Calculated properties

formula  symmetry  case  observed  method  result
CO₆Si₂  C2, No. 5  -  -  DFT-HSE06  computed direct gap E_g,dir 8.425 eV
tetragonal barium titanium oxide  -  (110)-plane biaxial strain: -2%  unstrained BaTiO3 (tetragonal, P4mm): smallest direct gap 3.05 eV (single crystal, 298 K, from k^2 extrapolation, optical absorption edge)  DFT-PBEsol  computed direct gap E_g,dir 1.903 eV
Pb₃S₂Se₃Sn₂  R3m, No. 160  -  -  DFT-PBEsol  G_VRH 31.46 GPa; Young's modulus E in the Hill approximation 79.53 GPa; elastic modulus C11 96.03 GPa; elastic modulus C12 28.71 GPa; elastic modulus C13 43.88 GPa; elastic modulus C33 80.24 GPa
ordered Al₁.₅Ga₀.₅O₃  R3, No. 146  -  Al1.5Ga0.5O3 (alloy, R-3c): band gap 7.88 eV (film, XPS energy-loss onset)  GW (G0W0 from PBE)  computed band gap E_g 7.36 eV
ordered Ba₀.₅Ca₀.₅SnO₃  P4/mmm, No. 123  -  -  HSE06@PBE  computed direct gap E_g,dir 3.279 eV
chromic oxide  R3̄c, No. 167  under biaxial strain of -3% in the (0001) plane, other dimensions fixed  -  CHGNet 0.3.0 (machine-learned potential)  energy difference ΔE with respect to the unstrained lattice 26.05 meV/atom; average in-plane normal stress (+ tensile, − compressive) -15.70 GPa
boron antimonide  P6₃/mmc, No. 194  -  -  rev-vdW-DF2  V/N 23.2 Å³ per atom
Cu₇NaO₄  C2/m, No. 12  -  -  DFT-PBEsol  G_VRH 4.49 GPa; Young's modulus E in the Hill approximation 13.26 GPa; polycrystalline Poisson's ratio ν (Hill average) 0.477; speed of sound (longitudinal, polycrystalline) 4.334 km/s; polycrystalline shear wave velocity 0.901 km/s